First-principles data

Cs2K2ZnBi2 [R-3m]; HSE06; ρ_calc: 3.881 g cm⁻³; average nearest-neighbor distance: 3.246 Å; lattice parameter a: 6.473 Å; lattice constant c: 29.27 Å; average Bi nearest-neighbor distance: 2.577 Å
RuTiCN [Amm2]; BEEF-vdW; density of electronic states g(E) within roughly 0.2 eV on either side of the Fermi level: 0.672 states/eV per atom
ScAlIn [F-43m]; r2SCAN+rVV10; average volume per atom: 22.7 Å3/atom
scandium indium nitride ScInN₂ [Pmmn]; PBEsol; orientationally averaged effective hole mass (harmonic average): 0.573 m_0; shear modulus (VRH average): 114.2 GPa; polycrystalline Young's modulus (Hill): 286.3 GPa; Poisson's ratio (Voigt–Reuss–Hill average): 0.254; aggregate compressional wave velocity V_P: 7.267 km/s
chalcopyrite AgTlSe₂ [I-42d]; r2SCAN (remark: without LO-TO splitting); ω_max(Γ): 175 1/cm
La₂Pd₂SiAs [P-6m2]; PET-OMAD-S (machine-learned potential); average volume per atom: 21.7 Å3/atom
intermetallic SrIr₅ [P6/mmm]; PET-OMat-S (machine-learned potential); lowest zone-centre optic mode frequency (negative when imaginary): -45.78 1/cm
intermetallic Cu₃Zn₂Al [Cmmm]; r2SCAN; ΔE_f: -0.16 eV per atom
orthorhombic CsPbBr₃, under uniaxial strain of -1.6% in the [010] direction; PBEsol (remark: without LO-TO splitting); ω_max(Γ): 146 1/cm
In₂BiSbS₆ [Pmn2₁], -0.75% (100) biaxial strain; HSE06 (remark: without LO-TO splitting); ω_max(Γ): 338 1/cm
intermetallic ScAgCuZn [F-43m]; PBEsol; elastic stiffness constant C44: 39.37 GPa; isotropically averaged Drude plasma energy: 5.487 eV; mean ρ_0 × λ over crystal directions: 9.388 10⁻¹⁶ Ω m²; Poisson's ratio (Voigt–Reuss–Hill average): 0.396; aggregate compressional wave velocity V_P: 4.320 km/s; transverse acoustic velocity v_T in polycrystalline form: 1.794 km/s
silver zinc bromide Ag₂ZnBr₄ [I-4]; PBEsol; Debye temperature (elastic): 118.2 K
copper tin sulfide Cu₂SnS₃ [Imm2]; PET-MAD-S 1.6 (machine-learned potential); average volume per atom: 20.0 Å3/atom [experiment: Cu2SnS3 (Cc): volume 20.06 Å³/atom (293 K, diffraction)]
Ca6HfSe7S [I4mm]; AK13; average electronic part of the relative permittivity: 4.586; long-wavelength refractive index n_∞ averaged over polarisation directions: 2.141; birefringence n_∥ − n_⊥ relative to the optic axis: -0.002
AlN [Fm-3m]; PBEsol; static dielectric constant κ: 18.4 [experiment: AlN (P63mc): static permittivity 8.8 (298 K)]
Ca₃BeN₂O [P4/mmm]; r2SCAN; lattice parameter a: 3.512 Å; lattice constant c: 8.126 Å; ρ_calc: 2.871 g cm⁻³; average nearest-neighbor distance: 1.998 Å